First-principles data

At the PBE level, Co$_6$La$_2$Mn (I4$_1$/amd) shows a calculated band gap E$_g$ of 0.00 eV.

At the rev-vdW-DF2 level, CaSe$_6$Si$_2$Th (R3) shows a density of 4.77 g/cm3 and a decomposition energy (negative if stable) of 81 meV/atom.

According to HSE06, CsClO4 (P-43m) has a volume per atom of 22.5 Å³/atom. In experiments on CsClO4 (F-43m), the volume is 21.01 Å³/atom (diffraction).

At the PBE level, HgCoAlO4 (Imma) shows a density of 7.51 g/cm3, a decomposition energy (negative if stable) of 81 meV/atom and a cohesion energy of 4.46 eV atom⁻¹.

According to r2SCAN+U, Al$_3$FeO$_6$ (Pna2$_1$) has a ΔE$_f$ of -2.94 eV atom⁻¹.

According to PBE, Mn2Co4BeSi (P4/mmm) has a ΔE$_f$ of -0.29 eV atom⁻¹.

According to r2SCAN, BaH$_2$Ni$_3$O$_{10}$V$_2$ (R-3m) has a ΔE$_f$ of -2.05 eV atom⁻¹.

According to PBE, simmonsite (AlF$_6$LiNa$_2$) has a density of 2.92 g/cm3, a decomposition energy (negative if stable) of 14 meV/atom and a cohesion energy of 4.57 eV atom⁻¹.

At the HSE06 level, ClI$_4$Nb (I4) shows a calculated band gap E$_g$ of 1.59 eV.

According to r2SCAN linear response, Monte Carlo, AgCa$_3$O$_6$Ru (R-3c) (transition: Néel) has an AFM transition temperature T_N from linear-response J$_{ij}$ of 61 K.

At the r2SCAN+D4 level, AsF$_{10}$NS$_2$ (P2$_1$) shows a volume per atom of 15.1 Å³/atom. Measurements on AsF10NS2 (Pbca) find a volume of 15.87 Å³/atom (diffraction).

At the PBE level, Bi$_4$ErTi$_3$ (Fmmm) shows a density of 10.04 g/cm3, a decomposition energy (negative if stable) of -40 meV/atom and a DOS at E$_F$ of 0.43 per eV per atom.

According to HSEsol, Cs2Pt (P63/mmc) has a calculated band gap E$_g$ of 2.49 eV.

At the r2SCAN level, Cu$_3$K$_4$O$_6$ (Cm) shows a volume per atom of 17.0 Å³/atom.

According to HSE06, BeCa$_2$P$_2$ (I-42d) has a net magnetic moment μ of 0.00 μB per atom.

According to r2SCAN+U, LiCo(CO3)2 (R-3) has a volume per atom of 8.5 Å³/atom.